DFT results

Rh4NiCu5 in P3m1 was studied in GGA-PBEsol, where its cell volume per atom equals 12 Å^3/atom.

Sr2Pd2SiGe5 in Amm2 was studied in r²SCAN, where its cell volume per atom equals 20 Å^3/atom.

Within GGA-PBEsol, Mg7S2Se2Te3 in R3m is found to have a cell volume per atom of 28 Å^3/atom.

Within DFT-LDA, Sn3GeSi8 in Cm (-1.5% uniaxial strain along [001]) is found to have a cell volume per atom of 24 Å^3/atom.

Within revTPSS, AlInPSb in P3m1, trigonal is found to have a cell volume per atom of 27 Å^3/atom.

TaRh in Pm-3m was studied in r²SCAN, where its cell volume per atom equals 16 Å^3/atom.

Within GGA-PBEsol, TiHfPb2O6 in P4/mmm, tetragonal is found to have a cell volume per atom of 13 Å^3/atom.

VCoGe in P4/nmm was studied in PET-OMat-S (machine-learned potential), where its cell volume per atom equals 15 Å^3/atom.

Zr2HfGaN4 in P2/m, monoclinic was studied in SevenNet-l3i5 (machine-learned potential), where its cell volume per atom equals 12 Å^3/atom.

Al2La2SrGe4 in P-1, triclinic (C2/m ordered phase) was studied in GGA-PBEsol, where its cell volume per atom equals 23 Å^3/atom.

Within MACE-MPA-0 (machine-learned potential), Ti2Zr2O in P4/mmm is found to have a cell volume per atom of 17 Å^3/atom.

MgHg3Se4 in Pc (-1% uniaxial strain along [001]) was studied in r²SCAN, where its cell volume per atom equals 29 Å^3/atom.

CaCd3O4 in Cmmm, orthorhombic was studied in r²SCAN, where its cell volume per atom equals 13 Å^3/atom.

Within GGA-PBEsol, Fe8TiHf3 in R3m, rhombohedral (under biaxial strain of +1.5% in the (10-10) plane) (remark: doubtful) is found to have a cell volume per atom of 14 Å^3/atom.

Within GGA-PBEsol, WMoTl2BaO8 in R3m, rhombohedral is found to have a cell volume per atom of 18 Å^3/atom.

Within r²SCAN, Ga4Y in P2_1/m, monoclinic is found to have a cell volume per atom of 20 Å^3/atom.

PdIn in Pm-3m was studied in GAM, where its cell volume per atom equals 18 Å^3/atom.

D03 Fe3Si was studied in HSE (remark: doubtful), where its cell volume per atom equals 12 Å^3/atom. When it is measured, the volume is 11.34 Å³/atom (diffraction).

Within r2SCAN+D3(BJ), C5H4O3 in P21/c (at 2 GPa) is found to have a cell volume per atom of 9 Å^3/atom. As measured, C5H4O3 (P21/c) at ambient pressure has a volume of 9.97 Å³/atom (120 K, diffraction).

Within GGA-PBEsol, Cs2HgSe2 in C2/m (+1.2% biaxial strain in the (001) plane) is found to have a cell volume per atom of 43 Å^3/atom. In experiments on unstrained Cs2HgSe2 (Pbam), the volume is 39.83 Å³/atom (100 K, diffraction).

Within rVV10, Ne in Fm-3m, cubic is found to have a cell volume per atom of 18 Å^3/atom.

Within GGA-PBEsol, Nb2VAlO8 in Cm, monoclinic (ISPIN = 1) is found to have a cell volume per atom of 12 Å^3/atom.

Within GGA-PBEsol, RbNa2P in R3m is found to have a cell volume per atom of 32 Å^3/atom.

Within HSE, Al5PSb4 in R3m, rhombohedral (under biaxial strain of +0.5% in the (0001) plane) is found to have a cell volume per atom of 28 Å^3/atom.